Computed values

C22H22CoN8O6S2 in P-1 | r2SCAN+rVV10 | stiffness matrix element C44: 10.2 GPa | stiffness matrix element C55: 8.6 GPa | stiffness matrix element C66: 5.3 GPa | stiffness matrix element C14: 1.2 GPa | stiffness matrix element C15: 7.1 GPa | stiffness matrix element C16: -2.8 GPa
ZnRh9W2 in P4/mmm | r2SCAN | reflectance at 450 nm: 71 % | reflectance at 550 nm: 68 % | reflectance at 633 nm: 65 % | reflectance at 650 nm: 65 %
Pd2TbGe2 in I4/mmm | r2SCAN | imaginary dielectric function ε2 (interband only) at 3 eV: 9.0 | imaginary dielectric function ε2 (interband only) at 5 eV: 8.2
GaTlK2I4 in P2/m | r2SCAN+rVV10 | electron occupation of the 3p subshell per potassium atom: 6.0 | DOS-weighted average of E − E_VBM over occupied K 3p states: -13.01 eV | electron occupation of the 6s subshell per thallium atom: 2.0 | DOS-weighted average of E − E_VBM over occupied Tl 6s states: -3.76 eV | electron occupation of the 6p subshell per thallium atom: 1.0 | electron occupation of the 4s subshell per gallium atom: 2.0
BeTlBr3 in C2/m | r2SCAN shifted to the HSE06 gap + SOC | refractive index for 589 nm light polarised at an angle of 17° to the a-axis: 2.06 | refractive index at 589 nm at 20° to the c axis: 2.10 | index of refraction along b at a wavelength of 589 nm: 2.10
InBS2 in R-3m | r2SCAN | bulk modulus B0: 20 GPa
Tl2Li5 in R-3m | r2SCAN | electron occupation of the 6s subshell per thallium atom: 1.5 | centroid of the occupied Tl 6s PDOS (EF = 0): -6.59 eV | electron occupation of the 6p subshell per thallium atom: 2.9 | centroid of the occupied Tl 6p PDOS (EF = 0): -1.38 eV
TcTlHBr6 in P1 | r2SCAN+rVV10 | hull distance: 52 meV atom⁻¹ | atomization energy per atom: 2.82 eV atom⁻¹ | mass density: 4.87 g cm⁻³ | SOC-corrected formation energy: -0.549 eV atom⁻¹
VInCsBr6 in P312 | r2SCAN+U+rVV10 | average Bader volume per Cs atom: 39.4 Å3 | average Bader volume per In atom: 15.2 Å3 | average Bader volume per V atom: 12.2 Å3 | average Bader volume per Br atom: 37.8 Å3
AlZrHfSc in Pmmm | r2SCAN | free-carrier plasma frequency: 3.29 eV | √⟨v_F²⟩: 3.16 ×10⁵ m/s | ρ0λ product: 16.0 ×10⁻¹⁶ Ω m² | lowest free-carrier plasma energy: 3.15 eV | largest intraband plasma frequency: 3.46 eV | resistivity–mean free path product along the best axis: 15.5 ×10⁻¹⁶ Ω m²
LaRhCuSi2 in I-4m2 | r2SCAN | mean atoms-in-molecules (AIM) charge on La: 1.55 e | mean atoms-in-molecules (AIM) charge on Rh: -1.04 e | mean atoms-in-molecules (AIM) charge on Cu: -0.19 e | mean atoms-in-molecules (AIM) charge on Si: -0.16 e
Ga3Na8RbP6 in Pnma | r2SCAN | formation energy from the elements: -0.6 eV atom⁻¹
Ti5Au2Al in I4/mmm | r2SCAN | volume per atom: 17 A^3/atom
Ag2Au3 in I4/mmm | r2SCAN | volume per atom: 17 A^3/atom
MoGaSr2O6 in P21/c | r2SCAN+U | magnitude of CQ(Ga): 19.4 MHz | position of the highest-frequency peak in the gallium NQR spectrum: 9.84 MHz | main component Vzz of the EFG tensor at Mo: 6.83 ×10²¹ V/m² | EFG asymmetry parameter η at the Mo site: 0.11 | magnitude of CQ(Mo): 3.63 MHz | position of the highest-frequency peak in the molybdenum NQR spectrum: 1.09 MHz
Mg2Au5Zn in Pbam | r2SCAN | L*: 90 | a*: 0.00 | yellowness (b*): 2 | colour coordinate C* (CIELAB): 2
Au2CuMg4 in R-3m | r2SCAN | stiffness matrix element C11: 124 GPa | stiffness matrix element C12: 58.2 GPa | stiffness matrix element C13: 43.3 GPa | stiffness matrix element C33: 122 GPa | stiffness matrix element C44: 30.6 GPa | stiffness matrix element C14: -7.7 GPa
MgNi2Sn in P63/mmc | r2SCAN | calculated E_gap: 0.0 eV
InScNa2O4 in P2/m | r2SCAN shifted to the HSE06 gap | refractive index (589 nm, nearly ⊥ ab plane): 1.82 | refractive index for 589 nm light polarised at an angle of 3° to the a-axis: 1.92 | index of refraction along b at a wavelength of 589 nm: 1.92
InZnCuPd in F-43m | r2SCAN | free-carrier plasma frequency: 8.78 eV | √⟨v_F²⟩: 13.0 ×10⁵ m/s | ρ0λ product: 8.29 ×10⁻¹⁶ Ω m²
V3FePt12 in P4/mmm | r2SCAN | main component Vzz of the EFG tensor at Fe: 2.00 ×10²¹ V/m² | EFG asymmetry parameter η at the Fe site: 0.00
IrCoSi in Pnma | r2SCAN | modulus of the Co atomic spin moment with SO coupling: 1.44 Bohr magnetons | net spin moment with SOC: 1.37 μB per formula unit
PmCs5O4 in Pmmn | r2SCAN+rVV10 (remark: 4f levels left out) | calculated E_gap: 1.9 eV
FeLiNa2N2 in Ibam | r2SCAN+rVV10 | magnitude of CQ(N): 1.32 MHz | position of the highest-frequency peak in the nitrogen NQR spectrum: 1.13 MHz
RbHgScF6 in P312 | r2SCAN | energy separation ΔE to the next valence band: 0.00 eV
Al2Pd4HfY in P-6m2 | r2SCAN | stiffness matrix element C11: 205 GPa | stiffness matrix element C12: 115 GPa | stiffness matrix element C13: 93.7 GPa | stiffness matrix element C33: 187 GPa | stiffness matrix element C44: 40.5 GPa
Ba3CoSb2O9 in P-3m1 | r2SCAN+U | volume per atom: 14 A^3/atom; vs measured: Ba3CoSb2O9 (P63/mmc): volume = 14.29 Å³/atom (diffraction)
MgCa3Si2O8 in P21/c | r2SCAN | mean atoms-in-molecules (AIM) charge on Ca: 1.62 e | mean atoms-in-molecules (AIM) charge on Mg: 1.77 e | mean atoms-in-molecules (AIM) charge on Si: 3.30 e | mean atoms-in-molecules (AIM) charge on O: -1.65 e
PtCoAgO4 in Imma | r2SCAN+U | energy separation ΔE to the next valence band: 0.20 eV
Co3CeB2 in P6/mmm | r2SCAN | Co–B nearest-neighbor distance: 2.07 angstrom | NN Ce–Ce separation: 2.90 angstrom
Pd5Cu2Te in I4/mmm | HSE06 | calculated band gap with SOC: 0.00 eV
Y6C2PTe3 in C2/m | r2SCAN | stiffness matrix element C44: 60.7 GPa | stiffness matrix element C55: 61.8 GPa | stiffness matrix element C66: 58.1 GPa | stiffness matrix element C15: -12.9 GPa | stiffness matrix element C25: 13.5 GPa | stiffness matrix element C35: 0.4 GPa